Computed values

When Ni$_2$Pd$_2$GeSi$_3$ [Pm] (+0.75% isotropic strain within the (001) plane) is calculated with DFT (PBEsol), the electronic density of states near the Fermi level (within about 0.2 eV) is 0.315 states/eV per atom, the elastic strain energy is 0.995 meV per atom and the average of the two in-plane principal stresses (tension taken as positive) is 1.732 GPa.
When Nb$_3$W$_2$ [Fmmm] is calculated with PET-OMAD-S (machine-learned potential), the atomic volume is 16.8 Å³ per atom.
When Co$_4$GeSi$_3$ [R3] (-0.75% isotropic strain within the (0001) plane) is calculated with r2SCAN meta-GGA, the unit-cell edge length a is 6.207 Å, the unit cell dimension c is 7.759 Å, the calculated density is 7.555 g cm⁻³, the mean nearest-neighbor separation is 2.303 Å, the minimum first-shell distance around Ge is 2.353 Å and the longest Ge bond length in the first coordination shell is 2.743 Å.
When AuInAsCl [Pmn21] is calculated with MACE-MPA-0 (machine-learned potential) (remark: doubtful: it includes the strain energy of another functional's geometry), the formation energy per atom is -0.20 eV atom⁻¹.
When a nanosheet of TiHf$_3$SSe$_7$ (+4% in-plane biaxial strain) is calculated with LAK, the electron affinity is 5.32 eV.
When zinc germanium dinitride [R$\bar{3}$m] is calculated with PBE+D3(BJ), the calculated bandgap is 0.84 eV. Measurements on ZnGeN2 (Pna21) find a band gap of 3.2 eV.
We ran GW (G₀W₀@PBE) on Ga3P2As [P3m1] and found that its calculated minimum direct band gap is 2.261 eV.
We ran PW91 on a sheet of Mo2SeS3 and found that its average electron effective mass is 0.49 m0.
We ran PET-MAD-S 1.6 (machine-learned potential) on CuAu2Sb2 [I4/mmm] and found that its formation energy per atom is 0.36 eV atom⁻¹.
We ran DFT (PBE) on B27 iron monoboride (FM ordering) and found that its unit-cell edge length a is 5.439 Å, its cell parameter along the b axis is 2.949 Å, its unit cell dimension c is 4.004 Å, its calculated density is 6.893 g cm⁻³ and its mean nearest-neighbor separation is 1.968 Å. In the lab, FeB (Pnma) shows a = 5.501, b = 2.948, c = 4.06 Å (powder X-ray diffraction, on the paper's own axes) and a density of 6.706 g/cm³ (X-ray).
When IrRuO$_4$ [Cmmm] (-2.4% isotropic strain within the (010) plane) is calculated with r2SCAN meta-GGA, the electronic density of states near the Fermi level (within about 0.2 eV) is 0.416 states/eV per atom, the elastic strain energy is 30.78 meV per atom and the average of the two in-plane principal stresses (tension taken as positive) is -19.85 GPa.
We ran LAK on In3GaP2As2 [Pmm2] and found that its atomic volume is 26.7 Å³ per atom.
When Pb$_2$SSe [R$\bar{3}$m] is calculated with DFT (PBEsol), the elastic modulus C$_{44}$ is 50.26 GPa, the Hill-averaged Poisson ratio is 0.264, the v$_L$ (polycrystal) is 3.538 km s⁻¹, the shear sound speed (polycrystalline) is 2.003 km s⁻¹ and the Debye temperature Θ$_D$ from the average sound velocity is 219.6 K.
We ran r2SCAN meta-GGA on RbKH4N2 [Pm] (-0.75% uniaxial strain along [100]) and found that its elastic strain energy is 0.119 meV per atom and its uniaxial normal stress (compression negative) is -0.194 GPa.
When VN [P63mc] (on the lattice of MoN) is calculated with r2SCAN meta-GGA, the electronic density of states near the Fermi level (within about 0.4 eV) is 0.526 states/eV per atom.
When ZnSnO$_2$ [P3m1] (at a pressure of 10 GPa) is calculated with DFT (PBE), the unit-cell edge length a is 3.198 Å, the unit cell dimension c is 12.37 Å, the calculated density is 6.553 g cm⁻³, the mean nearest-neighbor separation is 2.066 Å and the mean distance between the tin site and the 4 closest atoms is 2.265 Å.